Task: estimate the PET-MAD-S 1.6 (machine-learned potential) result for cubic Hf3N4 (biaxially strained by -1% in the (111) plane).
Answer: energy relative to the unstrained cell 2.607 meV/atom and mean in-plane stress, positive in tension -3.831 GPa

Q: What does DFT-r2SCAN give for Sr2RuSnO6 (I4/m) (remark: not the ground state)?
A: The largest spin moment on one atom is 1.126 μB.

Q: What does SevenNet-l3i5 (machine-learned potential) give for GaSn (Imm2) (remark: doubtful: it relaxed to a cell whose proportions differ from the given one's by over 8%)?
A: The volume is 23.7 Å³/atom.

Task: estimate the PW91 result for ScGaO3 (#161) (remark: doubtful).
Answer: hole mass (harmonic mean over directions) 1.958 m_e

Q: What does PET-OMat-S (machine-learned potential) give for Cd3ZnS3Se (Ima2)?
A: The volume is 25.4 Å³/atom.

Task: estimate the MACE-MPA-0 (machine-learned potential) result for Sr2AlTaO6 (P4/mmm).
Answer: formation energy -3.17 eV/atom

Task: estimate the revPBE result for TaAl2 (Fm-3m).
Answer: volume 20.9 Å³/atom

Q: What does B3LYP give for Ge2STe (#6)?
A: The calculated smallest direct gap is 1.240 eV.

Q: What does DFT-PBEsol give for MgScGaSnN4 (#6)?
A: The lowest optical phonon at the zone centre (negative if imaginary) is 100.2 cm⁻¹.

Q: What does DFT-r2SCAN give for cubic antiperovskite Na3OCl (biaxially strained by -1% in the (001) plane)?
A: The energy relative to the unstrained cell is 1.049 meV/atom and the mean in-plane stress, positive in tension is -0.966 GPa.

Task: estimate the r²SCAN+rVV10 result for a sheet of ZrSSe (on the lattice of SnSSe) (remark: doubtful).
Answer: electron affinity 5.20 eV

Task: estimate the optB88-vdW result for WTiO4 (#65) (at 6 GPa).
Answer: density of states within about 0.2 eV of the Fermi level 0.619 states/eV per atom

Q: What does DFT-PBE give for MoSSe (#187)?
A: The hole mass (harmonic mean over directions) is 0.785 m_e.

Q: What does DFT (LDA) give for Au2ClBr (#38)?
A: The density of states within about 0.2 eV of the Fermi level is 0.211 states/eV per atom and the mean Fermi velocity is 3.682 10⁵ m/s.

Q: What does DFT-PBEsol give for La8Te (P-62m) (+4.5% shear strain between [11-20] and [1-100])?
A: The density of states within about 0.2 eV of the Fermi level is 1.481 states/eV per atom, the energy relative to the unstrained cell is 2.701 meV/atom and the shear stress is 0.563 GPa.

Task: estimate the DFT-PBEsol result for TaVN2 (#44) (remark: doubtful: it includes the strain energy of another functional's geometry).
Answer: formation energy -1.34 eV/atom

Q: What does GFN1-xTB (tight binding) give for W3MoSe8 (Imm2) (+0.8% biaxial strain in the (010) plane)?
A: The volume is 19.3 Å³/atom.

Q: What does DFT-r2SCAN give for TaTiN (P31m)?
A: The formation energy is -1.28 eV/atom.

Q: What does DFT-PBE give for Al5AsSb4 (#123)?
A: The volume is 21.9 Å³/atom.

Q: What does DFT-PBE give for an atomically thin sheet of HfMoTe4 (biaxial in-plane strain ε = -0.8%)?
A: The work function is 5.15 eV.

Task: estimate the DFT-PBEsol result for Cu2IrGa (#225).
Answer: volume 12.8 Å³/atom

Task: estimate the rev-vdW-DF2 result for TaSi2C3 (#44) (biaxially strained by +3% in the (001) plane).
Answer: density of states within about 0.2 eV of the Fermi level 0.224 states/eV per atom, energy relative to the unstrained cell 20.70 meV/atom and mean in-plane stress, positive in tension 9.015 GPa

Q: What does rVV10 give for Au2CuSn3 (#193) (biaxially strained by +3% in the (0001) plane)?
A: The density of states within about 0.4 eV of the Fermi level is 0.377 states/eV per atom.

Q: What does DFT-r2SCAN give for Sc3InAl2N6 (#5)?
A: The lattice constant a is 5.392 Å, the lattice constant b is 9.281 Å, the lattice constant c is 5.404 Å, the density is 5.051 g/cm³, the mean distance to the nearest neighbour is 2.126 Å and the β of the conventional cell is 109.5 °.

Task: estimate the DFT-r2SCAN result for rock-salt BaS (#225) (at 2 GPa).
Answer: volume 31.8 Å³/atom
As measured, BaS (Fm-3m) at ambient pressure has a volume of 32.58 Å³/atom (diffraction).

Q: What does DFT-PBE give for VNbO4 (P-4m2)?
A: The magnetic moment is 0.33 μB/atom.

Task: estimate the AM05 result for YAlO3 (#140) (remark: doubtful: it includes the strain energy of another functional's geometry).
Answer: energy relative to the R-3c structure 19.77 meV/atom

Q: What does DFT-r2SCAN give for Ba2YVO6 (Fm-3m)?
A: The magnetic moment is 0.00 μB/atom.

Q: What does DFT-PBE give for SiO2 (P6222) (at 10 GPa)?
A: The lattice constant a is 4.979 Å, the lattice constant c is 5.552 Å, the density is 2.510 g/cm³, the mean distance to the nearest neighbour is 1.608 Å, the shortest distance from O to its first shell of neighbours is 1.608 Å and the longest distance from O to its first shell of neighbours is 1.608 Å.
As measured, SiO2 (β-quartz, P6222) at ambient pressure has a = 5.02, c = 5.48 Å (single crystal, high-temperature phase, stable above 573 C) and a density of 2.53 g/cm³ (high-temperature form).

Task: estimate the PBE0@PBE result for ZnAl2O4 spinel (#227).
Answer: calculated band gap 6.43 eV

Task: estimate the DFT (LDA) result for TiVO4 (Pnc2).
Answer: density of states within about 0.4 eV of the Fermi level 0.437 states/eV per atom, spin polarisation near the Fermi level 88.55 % and largest spin moment on one atom 0.919 μB

Q: What does DFT-PBEsol give for Cu2CoMnO4 (I-4m2) (+1% biaxial strain in the (001) plane)?
A: The largest spin moment on one atom is 3.586 μB, the energy relative to the unstrained cell is 1.648 meV/atom and the mean in-plane stress, positive in tension is 2.972 GPa.